Formula, Space group, System, Functional, Remark, Result, expt.
ilmenite CdSnO3, -, -0.5% isotropic strain within the (0001) plane, PBEsol+D3, -, electron band mass 0.15 mₑ, -
orthorhombic LiNiSbO4, Imma, -, PBE+U, -, a-axis length 6.036 Å; unit-cell parameter b 6.200 Å; c 8.631 Å, -
monoclinic Ce3ZrO8, C2/c, +2.4% isotropic strain within the (010) plane, PET-OMat-S (machine-learned potential), -, volume per atom 13.7 Å³/atom, -
ZrHfO4, R-3m, -, DFT-PBE, -, calculated electronic band gap 3.48 eV, -
monoclinic PtPd2NiSi4, Pm, -, DFT-r2SCAN, -, density of states N(E) averaged over approximately E_F ± 0.4 eV 0.265 states/eV per atom, -
monoclinic Li2GaAlO4, C2/m, +1% isotropic strain within the (001) plane, PBE0@PBE, -, calculated E_g^dir 7.090 eV, -
tetragonal PtCoAl4, I422, -, EAM (force field), doubtful: it relaxed to a cell whose proportions differ from the given one's by over 8%, min. optical phonon freq. at Γ (imag. as negative) 51.27 cm⁻¹, -
orthorhombic In3AlN2Sb2, Cmm2, under an applied pressure of 2 GPa, DFT-PBE, -, volume per atom 22.1 Å³/atom, -
hexagonal BeGeN2, P-6m2, -, PBE+D3(BJ), doubtful, formation energy 0.34 eV atom⁻¹, -
Fe2CoNiB4, Pm, -0.5% biaxial strain in the (100) plane, DFT-PBEsol, -, a-axis length 3.958 Å; unit-cell parameter b 2.971 Å; c 5.181 Å; D_calc 7.431 g/cm3; average nearest-neighbor distance ⟨d_NN⟩ 1.948 Å; shortest Co nearest-neighbour distance 2.079 Å, -
rhombohedral Hf2Ti2CrC5, R-3m, -2% isotropic strain within the (0001) plane, DFT-PBEsol, -, out-of-plane strain normal to (0001) 1.269 %, -
monoclinic ordered TiSi0.75Ge0.25, P2/m, -, PET-OMat-S (machine-learned potential), -, volume per atom 15.1 Å³/atom, -
CdZnSnO4, Imma, -, DFT-PBEsol, -, formation energy -1.43 eV atom⁻¹, -
fcc Ni, -, -, DFT-r2SCAN, -, volume per atom 10.5 Å³/atom, volume = 10.94 Å³/atom (diffraction)
monoclinic HfNb2N3, P2/m, -, rev-vdW-DF2, -, density of states N(E) averaged over approximately E_F ± 0.4 eV 0.410 states/eV per atom, -
Mg3S2Se, P3m1, -, PET-OMAD-S (machine-learned potential), without LO-TO splitting, top zone-centre optical mode 362 cm⁻¹, -
LaIrP, I41md, "-2.25% biaxial strain in the (110) plane, other dimensions held", optB88-vdW, -, density of states N(E) averaged over approximately E_F ± 0.2 eV 0.635 states/eV per atom, -
orthorhombic TaIr2WO8, Cmm2, -, DFT-PBE, doubtful: it includes the strain energy of another functional's geometry, formation energy -1.63 eV atom⁻¹, -
sphalerite (ZnS), -, +2.4% isotropic strain within the (001) plane, DFT-PBEsol, -, D_calc 4.134 g/cm3; average nearest-neighbor distance ⟨d_NN⟩ 2.335 Å; shortest S nearest-neighbour distance 2.335 Å; distance from S to its farthest first-shell neighbor 2.335 Å; out-of-plane strain normal to (001) -2.980 %, "unstrained ZnS (β, F-43m): density = 4.09 g/cm³ (300 K)"
orthorhombic Cd3ZnTe2Se2, Cmm2, -0.5% isotropic strain within the (010) plane, DFT-PBE, -, electron band mass 0.05 mₑ, -
trigonal AgCu2Sn, P3m1, -, MACE-MPA-0 (machine-learned potential), -, bulk elastic modulus 70 GPa, -
CoAu2In3, P3m1, -, DFT-PBEsol, -, volume per atom 19.3 Å³/atom, -
tetragonal Al3As2Sb, I-4m2, +0.75% strain applied along the [001] axis, DFT-r2SCAN, -, m_h* (harmonic average over directions) 0.240 mₑ; ΔE vs. the undeformed cell 0.316 meV per atom; σ_uniaxial (tensile > 0) 0.545 GPa, -
IrAgCuIn, Pmmm, "-2.25% biaxial strain in the (001) plane, other dimensions held", WC, -, density of states N(E) averaged over approximately E_F ± 0.2 eV 0.252 states/eV per atom; Fermi velocity averaged over the Fermi surface 7.061 10⁵ m/s, -
rocksalt LaS, Fm-3m, -, DFT-r2SCAN, -, bulk elastic modulus 85 GPa, bulk modulus = 89 GPa
tetragonal Ba2FeNbO6, P4/mmm, -, DFT-PBE, not the ground state; doubtful: it includes the strain energy of another functional's geometry, formation energy -2.62 eV atom⁻¹, -
Sr2HfSnO6, I4/m, "-3% biaxial strain in the (001) plane, other dimensions held", MACE-MPA-0 (machine-learned potential), -, ΔE vs. the undeformed cell 27.89 meV per atom; mean in-plane stress (negative in compression) -11.67 GPa, -
RbFeF4, P4/mmm, "+3% biaxial strain in the (001) plane, other dimensions held", DFT-PBEsol, -, net magnetic moment μ 0.00 μB per atom, -
monoclinic Sc2GaAl2N5, C2/m, -, PET-MAD-S 1.6+D3(BJ) (machine-learned potential), without LO-TO splitting, top zone-centre optical mode 760 cm⁻¹, -
CuGaCr2Se6, R3, -, MACE-MPA-0 (machine-learned potential), doubtful: it relaxed to a cell whose proportions differ from the given one's by over 8%, volume per atom 21.6 Å³/atom, -
trigonal TaMoSe3Te, P3m1, -, optB88-vdW, -, density of states N(E) averaged over approximately E_F ± 0.2 eV 0.522 states/eV per atom, -
cubic Li2AgAl, F-43m, -, rev-vdW-DF2, -, density of states N(E) averaged over approximately E_F ± 0.2 eV 0.327 states/eV per atom; Fermi velocity averaged over the Fermi surface 9.900 10⁵ m/s, -